## Fe2Co3Pt3 (R-3m)
SevenNet-0 (machine-learned potential) results
formation energy: -0.10 eV/atom

## La2FeAlO6 (P4/mmm)
r2SCAN meta-GGA results
formation energy: -3.20 eV/atom

## Si6C5Ge (P3m1)
rev-vdW-DF2 results
formation energy: -0.07 eV/atom

## Cu2CoAuP2 (Pmn21)
DFT (PBE) results
formation energy: -0.05 eV/atom

## TaWN2 (P-6)
LAK results
remark: doubtful: it includes the strain energy of another functional's geometry
formation energy: -0.52 eV/atom

## CaPbZr2O6 (Amm2)
DFT (PBEsol) results
formation energy: -2.95 eV/atom

## Pb3Mg2S4Se (R3m)
MACE-MPA-0 (machine-learned potential) results
formation energy: -0.83 eV/atom

## Cd3BiSbAs2 (P-6m2)
DFT (PBEsol) results
remark: doubtful: it includes the strain energy of another functional's geometry
formation energy: 0.24 eV/atom

## Cs3Cl2Br (P-6m2)
PBE+D3 results
remark: doubtful: it includes the strain energy of another functional's geometry
formation energy: -2.07 eV/atom

## TaHfSi2 (R-3m)
DFT (PBEsol) results
formation energy: -0.36 eV/atom

## zinc-blende ZnSe (F-43m)
PBE+D4 results
formation energy: -0.67 eV/atom
measured: formation enthalpy = -168 kJ/mol (cubic)

## PdSb (palladium antimonide) (P63/mmc), started as wurtzite
MACE-MPA-0 (machine-learned potential) results
formation energy: -0.21 eV/atom

## Ru2IrNi (Pmm2)
DFT (PBE) results
formation energy: 0.05 eV/atom

## AgAuO (P4/mmm)
DFT (PBEsol) results
formation energy: 0.18 eV/atom

## SnO2 (I4/mmm)
DFT (PBEsol) results
formation energy: -1.26 eV/atom
measured: SnO2 (P42/mnm): formation enthalpy = -580.9 kJ/mol (298 K, Barin thermochemical tables)

## Ba2ZrPbO6 (P4/mmm)
r2SCAN meta-GGA results
formation energy: -2.75 eV/atom